Calculated properties

With PBEsol, we obtain for the (0001) surface plane of hexagonal Tl in #194 (13.9 Å slab) a theoretical VBM–CBM gap of 0.0 eV. Experimentally, bulk Tl (P63/mmc) has a band gap of 0 eV (a metal, no gap). With PBEsol, we obtain for a slab cut parallel to the (001) plane of TiC (≈13 Å thick, Ti → Nb substitution at the outermost Ti sites) a mean nearest-neighbour distance of 2.084 angstrom, a thickness excluding van der Waals radii of 10.92 angstrom and a separation between a replacement atom and the closest atom in the rest of the thin film of 2.037 angstrom. Calculations on the (110) surface of rock-salt BaSe in Fm-3m (9.4 Å film) with PBE yield a mean nearest-neighbour distance of 3.175 angstrom, a z_max − z_min of the slab's atomic positions of 6.898 angstrom and a min. internuclear distance of 3.161 angstrom. Calculations on rhombohedral GaAlO3 in #161 with PBEsol yield a theoretical VBM–CBM gap of 3.9 eV. Measurements on GaAlO3 (alloy, R-3c) find a band gap of 6.45 eV (film, XPS energy-loss onset). Calculations on scheelite ZrGeO4 with PBEsol (remark: doubtful) yield a ΔE_f of -2.7 eV atom⁻¹. With rSCAN, we obtain for a neutral arsenic vacancy (V_As) (site 5 of 5) in triclinic Ga6As5Sb in #1 (24-atom supercell) a theoretical E_LUMO − E_HOMO of 0.000 eV. Calculations on a two-dimensional (2D) nanosheet of orthorhombic ordered W0.5Mo0.5Se2 in #51 (2-layer) with PBE+D3(BJ) yield a mean nearest-neighbour distance of 2.531 angstrom, a thickness excluding van der Waals radii of 9.753 angstrom and a mean interlayer distance of 6.392 angstrom. Calculations on monoclinic Hf2Sn2S3Se5 in #6 with LDA (remark: doubtful: it includes the strain energy of another functional's geometry) yield a ΔE_f of -0.9 eV atom⁻¹. With HSE06@PBE, we obtain for corundum-type In2O3 in R-3c a theoretical smallest valence-to-conduction band gap at the same k-point of 2.652 eV. When In2O3 (cubic, Ia-3) is measured, the band gap is 2.8 eV. Calculations on the (110) surface plane of galena (PbS) (8.5 Å slab) with rSCAN (remark: doubtful: it includes the strain energy of another functional's geometry) yield an E_surf of 0.3 J m⁻². With r²SCAN, we obtain for the (100) surface of IrCoGeSi in P21 (9.4 Å film) a workfunction of 4.6 eV. With PBEsol, we obtain for β-LiAlO2 a theoretical widest band gap in the vicinity of the Fermi level of 4.926 eV and a theoretical E_LUMO − E_HOMO of 4.926 eV. Calculations on rhombohedral Ga4AlP2As3 in #160 with LDA (remark: without LO-TO splitting) yield a top zone-centre optical mode of 441 1/cm. With r²SCAN, we obtain for the (110) surface plane of zinc-blende GaSb in #216 (17.6 Å slab) (remark: doubtful: it includes the strain energy of another functional's geometry) an E_surf of 0.6 J m⁻². Calculations on a neutral Ge vacancy (site 1 of 5) in Si6Ge5Sn in P3m1 (36-atom cell) with r²SCAN (remark: doubtful: the moment doesn't fit the electron count, so bands are partly filled on this k-mesh) yield a total magnetization of the cell of 0.667 μ_B and a highest spin magnetic moment among all atomic sites of 0.068 μ_B. Calculations on nitrogen on the sulfur site (N_S) in tetragonal ordered MgS0.5Se0.5 in #119 (1 of 8 replaced) with revPBE (remark: doubtful) yield a total magnetization of the cell of 0.318 μ_B and a highest spin magnetic moment among all atomic sites of 0.139 μ_B. Calculations on MgCd3Cu8 in P-4m2 with r²SCAN yield an electronic DOS in a window of about ±0.4 eV centered on the Fermi energy of 0.350 states/eV per atom and a formation energy referenced to the Fd-3m phases of MgCu2 and CdCu2 of -9.662 meV/atom. With PW91, we obtain for nickel on the zinc site (Ni_Zn) (site 1 of 2) in trigonal MgZn2O3 in #156 (doped with 12.5% nickel) a total magnetization of the cell of 2.042 μ_B and a highest spin magnetic moment among all atomic sites of 1.548 μ_B. Calculations on La3YO6 in R-3 with revPBE (remark: doubtful: it includes the strain energy of another functional's geometry) yield a ΔE_f of -3.3 eV atom⁻¹. With MACE-MPA-0+D3(BJ) (machine-learned potential), we obtain for InGaAl2O6 in Cm a ΔE_f of -2.5 eV atom⁻¹. With PBE, we obtain for monoclinic ordered Ge0.5Si0.5O2 in #5 a mean atomic volume of 16 Å³/atom. With HSE06, we obtain for a neutral oxygen vacancy (V_O) (site 5 of 8) in monoclinic ordered Mg0.5Zn0.5O in #8 (32-atom supercell) a theoretical widest band gap in the vicinity of the Fermi level of 2.565 eV and a theoretical E_LUMO − E_HOMO of 2.565 eV. In experiments on Mg0.5Zn0.5O (alloy), the band gap is 4.5 eV (film). With SevenNet-0 (machine-learned potential), we obtain for trigonal VNbCN in #156 a B_0 of 267 GPa. With MACE-MPA-0 (machine-learned potential), we obtain for the (11-20) surface plane of trigonal CSi3 in #156 (8.4 Å slab) an E_surf of 0.9 J m⁻². With PBE, we obtain for the (010) surface of In3Sn in Cm (11.0 Å film) (remark: doubtful) an electronic DOS in a window of about ±0.2 eV centered on the Fermi energy of 0.246 states/eV per atom. Calculations on cadmium on the antimony site (Cd_Sb) (site 5 of 5) in triclinic BiSb5Se3Te6 in #1 (1 of 10 replaced) with optB86b-vdW (remark: doubtful: it includes the strain energy of another functional's geometry) yield a substitution energy of 0.0 eV. With PBE, we obtain for AuCu3-type LaPb3 a ΔE_f of -0.4 eV atom⁻¹. Experimentally, it has a formation enthalpy of -229.3 kJ/mol (300 K, direct isoperibol calorimetry). Calculations on monoclinic MgGeO3 in #12 with SevenNet-0 (machine-learned potential) yield a Hill shear modulus of 63.66 GPa, a Young's modulus (Voigt–Reuss–Hill average) of 160.9 GPa, a ν_H of 0.264, a longitudinal sound speed in the polycrystalline material of 6.822 km s⁻¹, an aggregate shear-wave velocity V_S of 3.864 km s⁻¹ and a Debye temperature from elastic wave velocities of 570.3 K. In the lab, MgGeO3 (ilmenite structure, R-3) shows a longitudinal speed of sound of 7.97 km/s (polycrystal) and a transverse speed of sound of 4.21 km/s (polycrystal). With r²SCAN, we obtain for cubic Heusler Mn3Ge in #225 a magnetic moment of 2.6 μ_B/atom. Measurements on Mn3Ge (D0_22, I4/mmm) find a saturation moment per atom of 0.23 μB (298 K, composition Mn3.4Ge). Calculations on orthorhombic SnScSbS4 in #22 with PET-MAD-S 1.6 (machine-learned potential) yield a mean atomic volume of 23 Å³/atom. Calculations on a two-dimensional (2D) nanosheet of Bi2Te3-type In2Te3 (1-layer) with LDA yield a workfunction of 5.5 eV. With LDA, we obtain for phosphorus on the germanium site (P_Ge) in rhombohedral Sn2CGe in #160 (doped with 25% phosphorus) an electronic DOS in a window of about ±0.4 eV centered on the Fermi energy of 0.197 states/eV per atom.